Computed values

Crystal; Space group; Case; experimental value; Method; Remark; Result
niobium diphosphide; C2/m, #12; -; -; BLYP; without LO-TO splitting; highest zone-center phonon frequency 407 cm⁻¹
SnBe2GeP4; I-4, #82; -; -; DFT (PBEsol); -; computed smallest direct gap 1.037 eV
Sn2OFBr; Cmme, #67; -; -; DFT (r2SCAN); -; volume 20.5 Å³ per atom
Pt2Se3Te; P3m1, #156; under uniaxial strain of +1% in the [1-100] direction; -; optB88-vdW; -; volume 23.1 Å³ per atom
GaCoRuTi; F-43m, #216; -; -; DFT-LDA; without LO-TO splitting; highest zone-center phonon frequency 268 cm⁻¹
AlGaN2; R3m, #160; -; -; DD-r2SCANH; -; computed band gap 4.62 eV
MoVTaP3; Cm, #8; -; -; SCAN; -; density of states within about 0.2 eV of the Fermi level 0.442 states/eV per atom
Sr2Li2PAs; P-6m2, #187; -; -; MACE-MPA-0 (machine-learned potential); -; lowest optical phonon at the zone centre (negative if imaginary) 82.68 cm⁻¹
Ru3TiC; Pm-3m, #221; constrained to the ZrRu3C lattice; -; optB86b-vdW; without LO-TO splitting; highest zone-center phonon frequency 521 cm⁻¹
TiS2; R-3m; on the lattice of HfS2; unstrained TiS2 (C6, P-3m1): optical gap = 0.7 eV (298 K, Ti1+xS2, x near 0); HSE06+D3(BJ); -; computed band gap 1.12 eV
Al3GaN4; R3m, #160; (0001) plane strained biaxially by +2%, remaining dimensions unchanged; Al0.75Ga0.25N (alloy, wurtzite, P63mc): band gap = 5.25 eV (film, 300 K, deep-UV photoluminescence); GW (G0W0 from PBE); -; computed band gap 4.11 eV
RhInO4; P21/c; -; -; PBEsol+SOC; -; density of states within about 0.4 eV of the Fermi level 0.646 states/eV per atom